## C40 TaSi<sub>2</sub>
vdW-DF3-opt2 results
enthalpy of formation: -0.47 eV atom⁻¹
experimental value: formation enthalpy -27.9 kcal/mol (298 K)

## Yb2Ti2O7 [Fd-3m]
revPBE+D3 results
mean atomic volume: 11.6 A^3/atom
experimental value: volume 11.68 Å³/atom (diffraction)

## zinc-blende AlAs [F-43m]
r2SCAN results
remark: without LO-TO splitting
highest phonon wavenumber at q = 0 (without LO–TO splitting): 358 cm-1
experimental value: highest zone-centre phonon 363 cm⁻¹ (zinc blende, Raman)

## Cl4 Cs2 Cu1 [Pnma]
revTPSS results
mean atomic volume: 34.3 A^3/atom
experimental value: volume 32.85 Å³/atom (diffraction)

## filled skutterudite LaFe<sub>4</sub>Sb<sub>12</sub>
r²SCAN+D3 results
isotropic shear modulus: 67.6 GPa
E<sub>iso</sub>: 161 GPa
Poisson's ratio (polycrystalline average): 0.187
elastic stiffness constant C<sub>11</sub>: 205 GPa
elastic stiffness constant C<sub>12</sub>: 25.8 GPa
elastic stiffness constant C<sub>13</sub>: 25.8 GPa
experimental value: shear modulus 57 GPa (skutterudite, 298 K, 99% dense), Young's modulus 141 GPa (ultrasound and nanoindentation), Poisson's ratio 0.23 (skutterudite, 298 K, 99% dense)

## Cu1 Hg1 O6 Se2 [P2<sub>1</sub>/c]
vdW-DF-cx results
μ<sub>spin</sub>(Cu): 0.58 μ_B

## chalcopyrite ZnGeP2 [I-42d]
r²SCAN0 results
mean atomic volume: 19.8 A^3/atom
experimental value: volume 20.05 Å³/atom (diffraction)

## orthorhombic BaBr<sub>2</sub> [Pnma]
rev-vdW-DF2 results
calculated minimum direct band gap: 4.14 eV

## C15 GdRh<sub>2</sub>
PBE results
μ<sub>spin</sub>(Gd): 6.98 μ_B

## phenakite-type Li<sub>2</sub>MoO<sub>4</sub>
revPBE+D3 results
mean atomic volume: 13.5 A^3/atom
experimental value: volume 13.49 Å³/atom (150 K, diffraction)

## Ir1 Se2 [Pnma]
r2SCAN results
unit-cell parameter a: 21.156 angstrom
lattice parameter b: 3.764 angstrom
c: 5.983 angstrom
experimental value: a = 20.94, b = 3.74, c = 5.93 Å (diffraction, on the paper's own axes)

## Gd1 S3 Sc1 [Pnma]
PBE0 results
mean atomic volume: 21.5 A^3/atom
experimental value: volume 21.24 Å³/atom (diffraction)

## gaspéite (NiCO<sub>3</sub>)
PBE0 results
unit-cell parameter a: 4.597 angstrom
c: 14.789 angstrom
experimental value: a = 4.598, c = 14.723 Å (diffraction)

## NaCl-type LiH
r²SCAN+D4 results
total (electronic + ionic) dielectric constant: 13.4
experimental value: static permittivity 12.9 (table mostly at 300 K)

## Al14 Ca12 O33 [I-4]
PBEsol, harmonic, on the crystal relaxed again in that results
maximum phonon frequency at Γ with the non-analytical term correction: 912 cm-1

## orthorhombic InVO<sub>4</sub>
PBE0 results
calculated band gap: 5.60 eV